At the PBE0@PBE level, monoclinic SnSi2 [C2/m, monoclinic] shows a calculated minimum direct band gap of 1.754 eV. According to PBE, triclinic Zn4Sn2SiGeN8 [P1, triclinic] has a maximum distance from Zn to its first-shell neighbors of 2.127 angstrom. According to HSEsol, monoclinic KMnS2 [C2/c, monoclinic] (+1.6% uniaxial strain along [100]) has a calculated VBM–CBM gap of 0.63 eV. According to PBEsol, PdPtGeSi [Pm] has a density of states at the Fermi energy of 0.256 states/eV per atom. According to PBE+D3(BJ), trigonal Mg2AsCl [P3m1, trigonal] (+2.4% biaxial strain in the (0001) plane, other dimensions held) (remark: without LO-TO splitting) has a highest phonon wavenumber at q = 0 (without LO–TO splitting) of 329 1/cm. At the HSE06@PBE level, MgSnO2 [P21/m] shows a calculated minimum direct band gap of 3.286 eV. At the PW91 level, wurtzite ZnSe [P63mc] shows a softest optical mode frequency at q = 0 (negative if unstable) of 58.89 1/cm. According to r2SCAN, Fe5Co2Pt2Ni [P4/mmm] (-1% uniaxial strain along [110]) has an electronic density of states near the Fermi level (within about 0.2 eV) of 0.599 states/eV per atom, a spin polarization near the Fermi level of -56.59 % and a maximum atom-resolved spin moment of 3.068 μ_B. According to PBEsol, orthorhombic ZrPtSi [Pnma, orthorhombic] (+3% biaxial strain in the (001) plane) has a unit cell dimension a of 6.780 angstrom, a lattice constant b of 4.002 angstrom, a lattice parameter c of 7.390 angstrom, a ρ_calc of 10.41 g cm⁻³, a mean nearest-neighbour (NN) spacing of 2.577 angstrom and a shortest Pt–X distance (X in the first shell) of 2.482 angstrom. Experimentally, ZrPtSi (Pnma) has a = 6.597, b = 3.902, c = 7.539 Å (quoted from experiment, on the paper's own axes). According to PBE, monoclinic ScBAs2 [Cm, monoclinic] (-3% biaxial strain in the (001) plane) has a maximum distance from Sc to its first-shell neighbors of 3.343 angstrom. At the PBE+U level, Gd3WB6Si [Cmcm] shows a unit cell dimension a of 3.585 angstrom, a lattice constant b of 16.15 angstrom and a lattice parameter c of 9.890 angstrom. At the GW (G0W0 from PBE) level, cubic BaTiO3 [Pm-3m, cubic] (+3.6% shear strain between [001] and [110]) shows a calculated minimum direct band gap of 2.982 eV. Measurements on unstrained BaTiO3 (Pm-3m) find a band gap of 3.41 eV (thermal gap from high-temperature equilibrium conductivity (above 600 C), conductivity minimum vs PO2).